First-principles data

* Hf2In (P63/mmc): r²SCAN volumetric mass density 12.12 g cm⁻³, average nearest-neighbor distance ⟨dNN⟩ 2.920 Å, lattice parameter a 4.991 Å, unit cell dimension c 5.994 Å, average bond length from Hf to its 11 closest atoms 3.152 Å
* K4CdBi2 (R-3m): PET-OMAD-S (machine-learned potential) min. optical phonon freq. at Γ (imag. as negative) 20.19 cm-1
* CoInSi (P2₁/m, no. 11), +2% biaxial strain in the (010) plane: r²SCAN lattice parameter a 4.719 Å, lattice constant b 3.878 Å, unit cell dimension c 5.394 Å, volumetric mass density 7.125 g cm⁻³, average nearest-neighbor distance ⟨dNN⟩ 2.416 Å, smallest first-neighbour distance of silicon 2.281 Å
* HfCoNiSi₃ (R3m, no. 160), -1% biaxial strain in the (0001) plane: TM average volume per atom 14.1 Å3/atom
* ordered Hf₂In₀.₅Al₀.₅ (P6̄m2, no. 187): WC (remark: doubtful: it includes the strain energy of another functional's geometry) ΔHf -0.19 eV per atom
* RbAg₂Cl₃ (Immm, no. 71): SevenNet-l3i5 (machine-learned potential) average volume per atom 27.9 Å3/atom
* ordered Cd₀.₁₂₅Zn₀.₈₇₅S (P3m1, no. 156): GGA-PBEsol average volume per atom 19.9 Å3/atom
* InGa5BSb7 (R3m): r²SCAN average volume per atom 28.2 Å3/atom
* Al₂CS (I4̄2d, no. 122): HSE theoretical band-gap energy 2.54 eV
* Ti₄Cr (I4/m, no. 87): HSE (remark: without LO-TO splitting) highest phonon wavenumber at q = 0 (without LO–TO splitting) 302 cm-1
* FeSi-type CoSi, -1.5% uniaxial strain along [111]: MACE-MPA-0 (machine-learned potential) average volume per atom 10.7 Å3/atom
* TaVWRu (P4mm): HSE DOS near EF (about ±0.2 eV) 0.263 states/eV per atom, Fermi velocity averaged over the Fermi surface 4.270 10⁵ m/s, polycrystalline shear modulus in the Voigt-Reuss-Hill approximation 120.8 GPa, Hill Young's modulus EH 315.8 GPa, elastic constant C11 499.2 GPa, elastic constant C12 159.3 GPa
* TiMoN (P4/nmm, no. 129): SG4 DOS near EF (about ±0.2 eV) 0.623 states/eV per atom, polycrystalline shear modulus in the Voigt-Reuss-Hill approximation 127.9 GPa, Hill Young's modulus EH 330.6 GPa, elastic constant C11 437.6 GPa, elastic constant C12 120.5 GPa, elastic constant C13 201.9 GPa
* Cd6S3Se2Te (R3m): r²SCAN volumetric mass density 5.211 g cm⁻³, average nearest-neighbor distance ⟨dNN⟩ 2.595 Å, lattice parameter a 4.295 Å, unit cell dimension c 63.20 Å, average nearest-neighbor distance at the 4-coordinate Cd site 2.635 Å
* ordered ZrW₀.₅Mo₁.₅N₃ (P312, no. 149): r²SCAN DOS near EF (about ±0.4 eV) 0.313 states/eV per atom
* ordered Ba₀.₅Ca₀.₅F₂ (I4₁/amd, no. 141): HSE theoretical minimum direct band gap 8.930 eV
* Mg₂Zr₃In₃ (C222, no. 21): vdW-DF2 average volume per atom 24.1 Å3/atom
* MgSeO₄ (Cmcm, no. 63): r²SCAN ΔHf -1.60 eV per atom [experiment: MgSeO4 (phase not stated): formation enthalpy = -971.32 kJ/mol, or -1.6778 eV/atom (powder, 298.15 K, solution calorimetry)]
* ferroelectric LiNbO3 (R3c), +2.4% uniaxial strain along [0001]: r²SCAN lattice parameter a 5.107 Å, unit cell dimension c 14.22 Å, volumetric mass density 4.586 g cm⁻³, average nearest-neighbor distance ⟨dNN⟩ 1.911 Å, smallest first-neighbour distance of oxygen 1.875 Å, longest O bond length in the first coordination shell 2.245 Å [experiment: unstrained LiNbO3 (R3c): a = 5.148, c = 13.863 Å (297 K); unstrained LiNbO3 (trigonal, R3c): density = 4655 kg/m³ (298 K)]
* Ge₆SSeTe₄ (P3m1, no. 156), -1% biaxial strain in the (0001) plane: LC-ωPBE theoretical minimum direct band gap 3.823 eV
* Ca₂PdAu (Fm3̄m, no. 225), +1% biaxial strain in the (110) plane, other dimensions held: SOGGA min. optical phonon freq. at Γ (imag. as negative) 51.22 cm-1
* MgZn₂Sn₂Se₅ (R3m, no. 160): PET-OMat-S (machine-learned potential) min. optical phonon freq. at Γ (imag. as negative) -66.79 cm-1
* Lu2Si2O7 (C2/m), +3% biaxial strain in the (100) plane: PBEsol+D3(BJ) theoretical band-gap energy 4.64 eV [experiment: unstrained Lu2Si2O7 (C2/m): optical gap = 7.15 eV (10 K, exciton peak in synchrotron VUV luminescence excitation)]
* Hf₂Sn₃S₄Se₆ (P3m1, no. 156): BEEF-vdW average volume per atom 27.3 Å3/atom